DFT results

1. Mn2MoO6 (space group P-1): r2SCAN+U volume 11.0 Å3/atom
2. Ca2CrSiO7·3H2O (space group R3): r2SCAN+rVV10 volume 10.3 Å3/atom
3. Hf8C2N3 (space group C2/m): r2SCAN meta-GGA volume 14.6 Å3/atom
4. NaGaSn7 (space group P-43m): r2SCAN+rVV10 volume 31.0 Å3/atom
5. Mn3N4 (space group P-3m1): r2SCAN+rVV10 volume 10.6 Å3/atom
6. ZnMoS4 (space group I-4): r2SCAN meta-GGA volume 24.7 Å3/atom
7. Ba2AgAu6 (space group C2): r2SCAN meta-GGA volume 24.6 Å3/atom
8. PdCu2Bi (space group C2/m): r2SCAN+rVV10 volume 16.6 Å3/atom
9. SrW5Ge3 (space group P-1): r2SCAN meta-GGA volume 19.4 Å3/atom
10. Zn3(PO4)2 (space group Fdd2): r2SCAN meta-GGA volume 12.6 Å3/atom; vs experiment: Zn3(PO4)2 (C2/c): volume 12.80 Å³/atom (diffraction)
11. Ca3Co5Al2Si5 (space group I4mm): r2SCAN meta-GGA volume 15.5 Å3/atom
12. MgScZrN3 (space group C2/m): r2SCAN meta-GGA volume 11.4 Å3/atom
13. SrBiMn2ScO3 (space group I4mm): r2SCAN meta-GGA volume 16.9 Å3/atom
14. VCr3Ni3 (space group P-6m2): r2SCAN meta-GGA volume 11.5 Å3/atom
15. SrLa3SbSe4 (space group Cm): r2SCAN meta-GGA volume 35.1 Å3/atom
16. Zn2Sc2S5 (space group R-3m): r2SCAN+rVV10 volume 21.4 Å3/atom
17. SnReCl6 (space group P-31c): r2SCAN+rVV10 volume 28.3 Å3/atom
18. Na4AlNH4 (space group Cmc21): r2SCAN+rVV10 volume 13.1 Å3/atom
19. MgPtMoO6 (space group P2/c): r2SCAN meta-GGA volume 10.8 Å3/atom
20. Cu8Bi (space group P21/c): r2SCAN meta-GGA volume 14.1 Å3/atom
21. Cu2TiO4 (space group P-1): r2SCAN meta-GGA volume 10.5 Å3/atom
22. YRuO6Cl (space group Pc): r2SCAN+rVV10 volume 15.1 Å3/atom
23. Pt8ReO4(PO4)(SO4)6 (space group P2): r2SCAN meta-GGA volume 13.9 Å3/atom
24. ordered Mg0.5Zn0.5S (space group Pca21): r2SCANh volume 21.1 Å3/atom